DFT results

Crystal	Space group	Theory	Remark	Result	measured
CuPS	Cc, monoclinic	HSEsol	-	net moment 0.00 μB per atom	-
ordered K1.5Li1.5P	R-3m, rhombohedral	r2SCAN+rVV10	-	volume 26.2 Å³ per atom	-
CaMn2O4	Fddd, orthorhombic	a study of an altermagnet's splitting in HSE06 (with r2SCAN's k-mesh correction)	from a coarse k-mesh	mean altermagnetic splitting in HSE06 0.077 eV	-
(ClO2F)4(Cl2)	P-1, triclinic	diffusion Monte Carlo on cohesion (with LDA's fixed nodes, against r2SCAN+rVV10)	-	correction by diffusion Monte Carlo to the cohesive energy -0.33 eV per atom	-
BaPbTi2O6	I4mm, tetragonal	r2SCAN	-	largest longitudinal piezoelectric stress coefficient e 5.70 C/m²; largest longitudinal piezoelectric strain coefficient d 108.8 pC/N; largest longitudinal piezoelectric voltage coefficient g 203.5 mV m/N; largest piezoelectric shear coefficient of any cut 91.1 pC/N; hydrostatic piezoelectric coefficient 73.3 pC/N; largest coupling k² of a plate's longitudinal thickness vibration 56.9 %	-
AgCoF5	C2/c, monoclinic	r2SCAN+U	-	largest altermagnetic splitting 0.11 eV; mean altermagnetic splitting 0.021 eV; lead of the best altermagnetic order over the best other 12.7 meV per magnetic atom	-
AcGe	Cmcm, orthorhombic	r2SCAN	-	largest atomic moment 0.13 μB; magnetisation 0.09 T; size of the spin polarisation at Fermi level 11 %; lead of parallel spins over the best other order 16 meV per magnetic atom	-
TiGeO3	C2/m, monoclinic	PBE	-	energy of formation -2.27 eV per atom	-
YHg3	P63/mmc, hexagonal	PBE	-	calculated band gap 0.00 eV	band gap 0 eV (a metal, no gap)
2H-CuScO2	P63/mmc, hexagonal	HSE06	-	volume 12.8 Å³ per atom	volume 12.78 Å³/atom (200 K, diffraction)
β-FeB	-	r2SCAN	-	density 6.81 g/cm³; energy above competing phases 20 meV/atom; states at Fermi level 0.42 per eV per atom	density 6.706 g/cm³ (X-ray)
BiScSe3	Pnma, orthorhombic	PBE	-	energy of formation -0.97 eV per atom	-
CaMgSi	Pnma, orthorhombic	PBE	-	energy of formation -0.44 eV per atom	-
Mn4FeCoGe4	Pmm2, orthorhombic	r2SCAN	-	calculated band gap 0.00 eV	-
hexagonal Na3P	P63/mmc, hexagonal	LAK	-	volume 22.4 Å³ per atom	volume 23.32 Å³/atom (165 K, diffraction)
CsAuS	Cmcm	HSE06	-	calculated band gap 2.76 eV	-
Zn2TiO4	P4322, tetragonal	r2SCAN	-	electronic permittivity by r2SCAN 4.86	-
NaYSi2O4(OH)4	P1, triclinic	HSE06	-	net moment 0.00 μB per atom	-
Eu2BeSi3	Fmmm	r2SCAN	-	volume 20.1 Å³ per atom	-
ScIn5	Fmmm, orthorhombic	r2SCAN	-	volume 24.1 Å³ per atom	-
Rb6(O2)Br4	C2/c	HSE06	-	calculated least direct gap 3.07 eV	-
Rb2AgGaBr6	Fm-3m, cubic	HSEsol	-	net moment 0.00 μB per atom	-
Ag2Bi6Te5S5	Pm, monoclinic	PBE	-	calculated least direct gap 0.40 eV	-
Mn2TeO6	P21/c, monoclinic	r2SCAN+U	-	spin polarisation of a current along its best direction 0.0 %; largest altermagnetic splitting 0.00 eV; mean altermagnetic splitting 0.000 eV; lead of the best altermagnetic order over the best other -16.7 meV per magnetic atom	-